Measurements on the (110) surface of GaAs (F-43m) find an electron affinity of 4.07 eV (single crystal, (110) face, photoelectric threshold minus gap).
Task: estimate the MS2 result for a (110)-oriented zinc-blende GaAs surface (8.2 Å slab).
Answer: E_vac − E_CBM 4.0 eV

Q: What does HSE06 give for a (100)-oriented ordered In₀.₅Ga₀.₅Sb surface (Pmn2₁, no. 31) (8.9 Å slab)?
A: The E_vac − E_CBM is 3.7 eV.

Measurements on the (110) surface of GaP (F-43m) find an electron affinity of 3.74 eV ((110) face, photoemission ionisation energy less the band gap).
Q: What does PBEsol give for a (110)-oriented zinc-blende GaP surface (F-43m, no. 216) (3.9 Å slab)?
A: The E_vac − E_CBM is 3.6 eV.

Q: What does PBE0@PBE give for an isolated sheet of BiSbTe₃ (C2/m, no. 12) (number of layers: 2)?
A: The E_vac − E_CBM is 4.0 eV.

Experiment gives MgO (Fm-3m) an electron affinity of 1.2 eV.
Q: What does rSCAN give for a (10-10)-oriented h-MgO surface (9.1 Å slab)?
A: The E_vac − E_CBM is 2.0 eV.

Task: estimate the PBE+D4 result for a (11-20)-oriented AlGaInAs₃ surface (P3m1, no. 156) (8.2 Å slab).
Answer: E_vac − E_CBM 3.9 eV

Q: What does PBEsol+D3(BJ) give for the (11-20) surface of CdZnS2 (R3m) (6.0 Å film)?
A: The E_vac − E_CBM is 4.0 eV.

Task: estimate the r2SCAN+D3(BJ) result for an isolated sheet of Sn₃S₂Se₄ (C2/m, no. 12) (number of layers: 2).
Answer: E_vac − E_CBM 5.2 eV

When the (10-10) surface of ZnO (P63mc) is measured, the electron affinity is 4.6 eV (single crystal, (10-10) face, sputtered and annealed, extrapolated to time zero after annealing, ARUPS).
Task: estimate the HSE06@PBE result for a (10-10)-oriented wurtzite ZnO surface (11.4 Å slab).
Answer: E_vac − E_CBM 4.9 eV

Task: estimate the PBEsol result for a sheet of GaSe.
Answer: E_vac − E_CBM 3.8 eV

Task: estimate the r²SCAN result for the (100) surface of Sn3Si2CGe4 (Imm2) (4.0 Å film).
Answer: E_vac − E_CBM 4.3 eV

Task: estimate the PBEsol result for an isolated sheet of HfSSe (C2/m, no. 12) (number of layers: 3).
Answer: E_vac − E_CBM 5.2 eV